Simulation summary

## ZrSe3 (P2_1/m)
optB86b-vdW results
magnetic moment per atom: 0.0 μB per atom

## Ge5Te6 (C2)
HSE06 results
calculated minimum direct band gap: 0.68 eV
calculated Eg (with SOC): 0.34 eV

## Ba5Zn6 (Cmmm)
r2SCAN results
formation enthalpy: -0.2 eV atom⁻¹

## (10-13)-oriented ZnPtBa surface (P6_3/mmc)
r2SCAN results
surface energy per unit area: 0.7 J/m²

## InZn2AgTe4 (I-42m)
a search for surface states (r2SCAN+rVV10) results
remark: may differ on a face or cut of like energy
calculated band gap narrowing due to unoccupied surface states: 0.00 eV
calculated band gap narrowing due to occupied surface states: 0.05 eV
calculated portion of the bandgap spanned by surface states: 0.05 eV

## ScMg2Ni (Cmcm)
r2SCAN results
surface energy for the energetically favored orientation and termination: 0.75 J/m²
work function of the most stable termination of the lowest-energy surface: 3.46 eV

## Bi4TiBa4 (P-43n)
r2SCAN+rVV10 results
volume: 42 Å³/atom

## Al2SiTe (C2/m)
r2SCAN results
incompressibility: 27 GPa

## Mg7SnSb8F40 (P1), (010) surface
r2SCAN results
surface energy per unit area: 0.3 J/m²

## MgBiSb (P4/nmm)
r2SCAN+rVV10 results
magnetic moment per atom: 0.0 μB per atom

## InLu (Pm-3m)
r2SCAN+rVV10 results
elongation of the equilibrium morphology: 1
equilibrium crystal shape (ECS) flatness: 1
weighted surface energy γ̄ (Wulff shape): 1.145 J/m²
formation energy of a 5 nm nanoparticle: -0.274 eV atom⁻¹
sphericity of the equilibrium crystal shape: 0.95

## (110)-oriented Ti3CaSr2O9 surface (P4/mmm)
band alignment (HSE06, as a correction to r2SCAN+rVV10) results
remark: the crystal distorts in a learned potential
lesser of the H₂ and O₂ evolution margins in neutral water at the lowest-energy facet with the HSE06 hybrid functional: 0.22 eV

## V3Rb5O10 (P4_12_12)
r2SCAN+U results
modulus of rigidity (G): 15 GPa
Young's modulus E: 38 GPa

## Ho3Cu3Sb4 (I-43d), (211) surface
r2SCAN results
remark: may be polar
surface energy per unit area: 1.1 J/m²

## W2AlSi3 (P3112), (0001) surface
RPBE results
remark: on the WSi2 side of (0001), next to W
final-state energy EFS for H2 dissociation (adjacent fragments, RPBE): -0.57 eV

## Te2Se (P63mc)
the study of doping limits (r2SCAN+rVV10, against HSE06's band edges) results
p-type doping limit relative to the valence band maximum: 0.13 eV

## TaNbO4 (I41/a)
HSE06 results
calculated minimum direct band gap: 1.63 eV
mass per unit volume: 8.03 g/cm³
decomposition energy (negative if stable): 55 meV atom⁻¹

## calcite-type ScBO3 (R-3c)
HSE06 results
calculated minimum direct band gap: 6.30 eV

## U2Pt2In (P4/mbm)
r2SCAN results
formation enthalpy: -0.8 eV atom⁻¹

## CaGeO3 wollastonite
a hybrid's calculation of manganese's light (HSE06 ΔSCF on r2SCAN+U's structure, scaled to measurement) results
Mn²⁺ emission energy: 1.987 eV

## Mo2Si (I4/mcm), (332) surface
r2SCAN results
electron work function: 4.4 eV

## BiAg3Te3 (R-3)
HSE06 results
calculated electronic band gap: 1.3 eV

## Ni2TaSe2 (Pnma)
r2SCAN+rVV10 results
calculated electronic band gap: 0.0 eV

## ZnCoLa3 (C2/m)
r2SCAN results
volume: 27 Å³/atom